Computed values

HgIn₄Sb₄Te [Cm, no. 8]
functional: r²SCAN
remark: doubtful: the k-mesh, or the interpolation on it, may be too coarse
lattice parameter along the a axis: 8.008 angstrom
b lattice parameter: 4.666 angstrom

Sc4RuZnGa2 [R-3m]
functional: r²SCAN
lattice parameter along the a axis: 4.662 angstrom
c-axis length: 22.79 angstrom
ρ_calc: 5.642 g/cc
mean NN distance: 2.813 angstrom
closest atom–atom distance: 2.785 angstrom

Hf3PdCu2Zn3 [P-62m]
functional: GGA-PBEsol
remark: doubtful: the k-mesh, or the interpolation on it, may be too coarse
lattice parameter along the a axis: 7.175 angstrom
c-axis length: 3.166 angstrom

As₂BaMg₂ [I4/mmm, no. 139]
functional: r²SCAN
lattice parameter along the a axis: 4.332 angstrom
c-axis length: 13.79 angstrom

Mn7Fe9 [Pm-3m], Cu substituting for Fe (next to 8 Fe), 1 in 18
functional: GGA-PBEsol
lattice parameter along the a axis: 5.551 angstrom
average distance from the dopant site to its 8 nearest neighbors: 2.441 angstrom
relative change in mean atomic volume: 0.049 %

molybdenum phosphide, thin film exposing the (110) face, with a thickness of about 8 Å
functional: GGA-PBEsol
lattice parameter along the a axis: 4.515 angstrom
b lattice parameter: 11.12 angstrom
mean NN distance: 2.363 angstrom
vertical height h between the lowest and highest atoms: 6.838 angstrom

Cd₂SeTe₂Zn [Cm, no. 8]
functional: HSE06
lattice parameter along the a axis: 14.67 angstrom
b lattice parameter: 4.438 angstrom
c-axis length: 6.289 angstrom
ρ_calc: 5.590 g/cc
mean NN distance: 2.605 angstrom
angle β between the conventional lattice vectors a and c: 115.1 °

WHg2TlF6 [Immm]
functional: r²SCAN
lattice parameter along the a axis: 5.991 angstrom
b lattice parameter: 7.553 angstrom
c-axis length: 9.608 angstrom
ρ_calc: 6.901 g/cc
mean NN distance: 2.252 angstrom
closest atom–atom distance: 1.893 angstrom

N₂Zr₃ [R-3c, no. 167]
functional: r²SCAN
lattice parameter along the a axis: 5.649 angstrom
c-axis length: 15.71 angstrom
ρ_calc: 6.922 g/cc
mean NN distance: 2.267 angstrom
closest atom–atom distance: 2.267 angstrom

B20 AlPt [P2₁3, no. 198], magnesium substituting for aluminum (Mg_Al), 25% Mg doping
functional: r²SCAN
lattice parameter along the a axis: 4.917 angstrom
average distance from the dopant site to its 7 nearest neighbors: 2.659 angstrom
relative change in mean atomic volume: 2.341 %

Ca₃Cu₄ [R-3, no. 148], silver substituting for copper (Ag_Cu) (site 1 of 3), site fraction 1/16
functional: GGA-PBEsol
lattice parameter along the a axis: 13.57 angstrom
c-axis length: 5.374 angstrom
average distance from the dopant site to its 8 nearest neighbors: 2.884 angstrom
relative change in mean atomic volume: 1.116 %

Al₃PtTi₂ [P6₃/mmc, no. 194]
functional: GGA-PBEsol
lattice parameter along the a axis: 5.142 angstrom
c-axis length: 8.064 angstrom
ρ_calc: 6.687 g/cc
mean NN distance: 2.636 angstrom
closest atom–atom distance: 2.509 angstrom

C₄Hf₃V [Pm-3m, no. 221], titanium substituting for hafnium (Ti_Hf), site fraction 1/12
functional: r²SCAN
lattice parameter along the a axis: 4.520 angstrom
average distance from the dopant site to its 6 nearest neighbors: 2.219 angstrom
relative change in mean atomic volume: -1.276 %

hexagonal GaTe [P63/mmc], Cd substituting for Te, 1 in 16
functional: r2SCAN+D3(BJ)
lattice parameter along the a axis: 4.077 angstrom
c-axis length: 16.80 angstrom
average distance from the dopant site to its 3 nearest neighbors: 2.647 angstrom
relative change in mean atomic volume: -0.795 %

N₃Sr₂V [C2/c, no. 15]
functional: r²SCAN
lattice parameter along the a axis: 5.704 angstrom
b lattice parameter: 10.98 angstrom
c-axis length: 12.29 angstrom
angle β between the conventional lattice vectors a and c: 90.85 °
experimental value: a = 5.71, b = 10.952, c = 12.288 Å (powder X-ray diffraction, on the paper's own axes)

perovskite O₃TiY, platinum substituting for titanium (Pt_Ti), site fraction 1/8
functional: r²SCAN
lattice parameter along the a axis: 5.622 angstrom
b lattice parameter: 7.876 angstrom
c-axis length: 5.314 angstrom
average distance from the dopant site to its 6 nearest neighbors: 2.316 angstrom
relative change in mean atomic volume: 2.230 %

MnS2 [Pm]
functional: rVV10
lattice parameter along the a axis: 5.651 angstrom
b lattice parameter: 3.329 angstrom
c-axis length: 11.39 angstrom

NbAu2 [P6/mmm], Co substituting for Nb, 1 in 9
functional: r²SCAN
lattice parameter along the a axis: 4.655 angstrom
c-axis length: 2.740 angstrom
average distance from the dopant site to its 14 nearest neighbors: 2.979 angstrom
relative change in mean atomic volume: -0.363 %

cubic perovskite SrFeO3 [Pm-3m], Na substituting for Sr, 1 in 7
functional: GGA-PBEsol
lattice parameter along the a axis: 3.769 angstrom
average distance from the dopant site to its 12 nearest neighbors: 2.684 angstrom
relative change in mean atomic volume: -1.120 %

F₆GeTe₂Zn₃ [C2, no. 5]
functional: HSE06
lattice parameter along the a axis: 13.14 angstrom
b lattice parameter: 7.060 angstrom
c-axis length: 4.580 angstrom

monoclinic arsenic(III) telluride, sulfur substituting for arsenic (S_As) (3-fold site), site fraction 1/12
functional: r2SCAN+D3(BJ)
lattice parameter along the a axis: 14.51 angstrom
b lattice parameter: 4.048 angstrom
c-axis length: 9.978 angstrom
average distance from the dopant site to its 3 nearest neighbors: 2.619 angstrom
relative change in mean atomic volume: -0.058 %

Al₅Ba₅Sn [P-6m2, no. 187], gallium substituting for aluminum (Ga_Al) (4-fold site), site fraction 1/20
functional: r²SCAN
lattice parameter along the a axis: 6.093 angstrom
c-axis length: 11.19 angstrom
average distance from the dopant site to its 4 nearest neighbors: 2.661 angstrom
relative change in mean atomic volume: 0.455 %

Cd₃MgTe₄ [P-43m, no. 215], bismuth substituting for tellurium (Bi_Te), site fraction 1/16
functional: r²SCAN
lattice parameter along the a axis: 6.544 angstrom
average distance from the dopant site to its 4 nearest neighbors: 2.849 angstrom
relative change in mean atomic volume: 0.455 %

AsGa₃PSb [P3m1, no. 156]
functional: r²SCAN
lattice parameter along the a axis: 4.069 angstrom
c-axis length: 19.98 angstrom